When MgZn3S4 (P3m1) (+1.5% biaxial strain in the (0001) plane, other dimensions held) is calculated with HSE06, the computed min. direct gap is 3.469 eV. In the lab, Zn0.75Mg0.25S (alloy, P63mc) shows a band gap of 3.95 eV (film, 300 K, optical transmission). We ran r²SCAN+rVV10 on Si2CGe (R3m, No. 160) (uniaxial strain ε = -1.5% along [0001]) and found that its electronic density of states at the Fermi level N(EF) is 0.156 states/eV per atom, its Fermi-surface average of vF is 6.256 10⁵ m/s, its energy relative to the unstrained structure is 2.579 meV/atom and its uniaxial stress (tension positive) is -3.951 GPa. We ran r²SCAN on Fe3Pt2Ni3 (P-4m2, No. 115) (remark: doubtful: it includes the strain energy of another functional's geometry) and found that its heat of formation is -0.22 eV/atom. We ran r²SCAN+rVV10 on BiSbTe3 (P21/m) (remark: doubtful: it includes the strain energy of another functional's geometry) and found that its heat of formation is -0.19 eV/atom. When ZrPtS4 (P2/m, No. 10) (uniaxial strain ε = -1.2% along [010]) is calculated with MACE-MPA-0+D3(BJ) (machine-learned potential), the energy relative to the unstrained structure is 1.273 meV/atom and the uniaxial stress (tension positive) is -1.665 GPa. We ran MACE-MPA-0 (machine-learned potential) on PtCu4 (Immm, No. 71) and found that its heat of formation is -0.08 eV/atom. When MgCdZn2O4 (P1, No. 1) (ordered, space group P1, 73% unlike pairs) is calculated with GGA-PBE, the electron effective mass m* is 0.18 m_0. When Li2TiMoO6 (R-3, No. 148) is calculated with PBEsol0, the computed VBM–CBM gap is 3.66 eV. When Ni4PtGe3 (Pm, No. 6) is calculated with LAK, the computed VBM–CBM gap is 0.00 eV. We ran r²SCAN on Al3AsSb2 (I-4m2, No. 119) and found that its hole effective mass (harmonic mean over directions) is 0.218 m_0. When fluorite-type PtAl2 (Fm-3m) is calculated with GGA-PBE, the bulk modulus B0 is 130 GPa. When SbTeI (P21/c, No. 14) is calculated with PBE+D3(BJ) (remark: doubtful), the hole effective mass (harmonic mean over directions) is 0.632 m_0. We ran PBE+rVV10L on Ag and found that its DOS within ~0.2 eV of EF is 0.270 states/eV per atom, its Fermi-surface average of vF is 14.04 10⁵ m/s, its G_Hill is 30.91 GPa, its Hill Young's modulus EH is 84.19 GPa, its elastic stiffness c11 is 123.3 GPa and its elastic stiffness c12 is 90.59 GPa. In the lab, it shows a shear modulus of 27 GPa (approximate), a Young's modulus of 80 GPa (bulk), a C11 of 120 GPa (fcc, single crystal, 298 K) and a C12 of 93.4 GPa (fcc, 298 K). When MnFeNi6 (Cmmm) (-1.5% biaxial strain in the (001) plane) is calculated with MACE-MPA-0 (machine-learned potential), the energy relative to the unstrained structure is 4.864 meV/atom and the average in-plane stress (tensile positive) is -4.775 GPa. When ZrN (P63/mmc, No. 194) is calculated with GGA-PBE, the volume is 12.2 Å^3/atom. In the lab, ZrN (Fm-3m) shows a volume of 11.99 Å³/atom (diffraction). When a nanosheet of WSSe (-1.2% in-plane biaxial strain) is calculated with GGA-PBE, the computed VBM–CBM gap is 1.81 eV. We ran LDA on Sr3Ca3Au2ZnHg (Amm2, No. 38) ((001)-plane biaxial strain: +1.2%) and found that its computed VBM–CBM gap is 0.00 eV. When Cd2HfO4 (Pbam, No. 55) is calculated with GGA-PBE, the volume is 13.5 Å^3/atom. We ran GGA-PBEsol on LiAsO3 (R-3c) (+1% biaxial strain in the (0001) plane) and found that its volume is 11.2 Å^3/atom. Measurements on unstrained LiAsO3 (R-3) find a volume of 9.48 Å³/atom (diffraction). When Ga3AlN4 (Pm) is calculated with GFN1-xTB (tight binding), the volume is 12.8 Å^3/atom. We ran GGA-PBE on GdLuO3 (P3m1, No. 156) and found that its bulk modulus B0 is 142 GPa. We ran HSE06 on NaLiS2 (P63/mmc, No. 194) ((0001)-plane biaxial strain: +2.25%, cell clamped out of plane) and found that its computed min. direct gap is 2.123 eV. We ran r²SCAN on Ca2Co2SiO7 (P-421m, No. 113) and found that its largest atomic spin magnetic moment is 2.890 μB. When MoH (P42/mmc, No. 131) is calculated with optB86b-vdW (remark: doubtful: it includes the strain energy of another functional's geometry), the heat of formation is 0.17 eV/atom.